According to MACE-MPA-0 (machine-learned potential), SnC2O6 (No. 5) has a Voigt–Reuss–Hill shear modulus of 26.25 GPa, an aggregate Young's modulus Y (VRH) of 71.25 GPa, a Poisson's ratio (Voigt–Reuss–Hill average) of 0.357, an aggregate compressional wave velocity VP of 5.346 km/s, a speed of sound (shear waves, polycrystal) of 2.521 km/s and a ΘD (elastic) of 383.8 K.
At the DFT-PBEsol level, LiCoOSe (R3m) (at 4.5 GPa) (remark: without LO-TO splitting) shows a maximum zone-center phonon frequency (no LO-TO splitting) of 425 1/cm.
At the DFT-PBE level, LuTaO4 (No. 65) shows a min. optical phonon freq. at Γ (imag. as negative) of -93.44 1/cm and an average ε∞ of 4.791. In the lab, LuTaO4 (M'-type fergusonite, P2/a, P2/c) shows an electronic permittivity of 4.18 (ceramic, 300 K, infrared reflectivity fit).
According to PET-OMAD-S+D3(BJ) (machine-learned potential), B2 CsAu has an average volume per atom of 32 Å³/atom. Experimentally, it has a volume of 38.71 Å³/atom (diffraction).
According to DFT-PBE, Cd3BiNAs2 (No. 187) (pressurized to 6 GPa) has an average volume per atom of 25 Å³/atom.
According to HSE06@PBE, In3Ga2BN6 (P3m1) (at 7.5 GPa) has a calculated lowest direct bandgap of 1.304 eV.
According to DFT-r2SCAN, NbWS2Te2 (No. 156) has a N(E) within ~0.2 eV of EF of 0.606 states/eV per atom.
At the DFT-PBE level, Ga5AlN6 (No. 146) shows an average volume per atom of 12 Å³/atom.
According to DFT-PBEsol, ZrTiSiGe (No. 6) (under biaxial strain of +1.5% in the (001) plane) has an a-axis length of 5.270 angstrom, a b-axis lattice constant of 3.803 angstrom, a c of 6.707 angstrom, a density ρ of 5.926 g/cc, an average distance from each atom to its closest neighbor of 2.603 angstrom and a shortest Zr–neighbor distance in the first coordination shell of 2.688 angstrom.
According to PBE+D3(BJ), LiNbNCl (P-6m2) (+0.8% biaxial strain in the (0001) plane) has a strain perpendicular to the (0001) plane of -0.171 %.
At the DFT-r2SCAN level, zinc-blende HgS shows an aggregate compressional wave velocity VP of 3.227 km/s, a speed of sound (shear waves, polycrystal) of 1.379 km/s and a ΘD (elastic) of 156.0 K. When HgS (cinnabar, P3121) is measured, the longitudinal speed of sound is 2.4 km/s and the transverse speed of sound is 1.27 km/s. When HgS (phase not stated) is measured, the Debye temperature is 152 K (calorimetric, extrapolated to 0 K).
At the DFT-PBE level, Ca4Co13B4 (No. 65) shows a maximum spin magnetic moment on a single atom of 1.640 Bohr magnetons.
According to DFT-PBEsol, Zn3SSe2 (No. 119) has a min. optical phonon freq. at Γ (imag. as negative) of 61.06 1/cm.
According to DFT-PBE, NbWO4 (Cmmm) (+3.6% biaxial strain in the (001) plane, other dimensions held) has a N(E) within ~0.2 eV of EF of 0.531 states/eV per atom, a strain-induced change in total energy of 54.25 meV per atom and an average in-plane stress (σxx + σyy)/2 (tensile > 0) of 18.86 GPa.
At the DFT-PBEsol level, PbSb2O6 (P-31m) shows a min. optical phonon freq. at Γ (imag. as negative) of 75.09 1/cm, an average ε∞ of 4.559 and a long-wavelength refractive index n∞ averaged over polarisation directions of 2.135. In the lab, PbSb2O6 (P-31m) shows a refractive index of 2.092 (at 589 nm, in the basal plane, immersion in Cargille liquids).
According to HSE06@PBE, InGa2AlO6 (R3) (+2.25% shear strain between [0001] and [11-20]) has a calculated band gap Eg of 4.3 eV.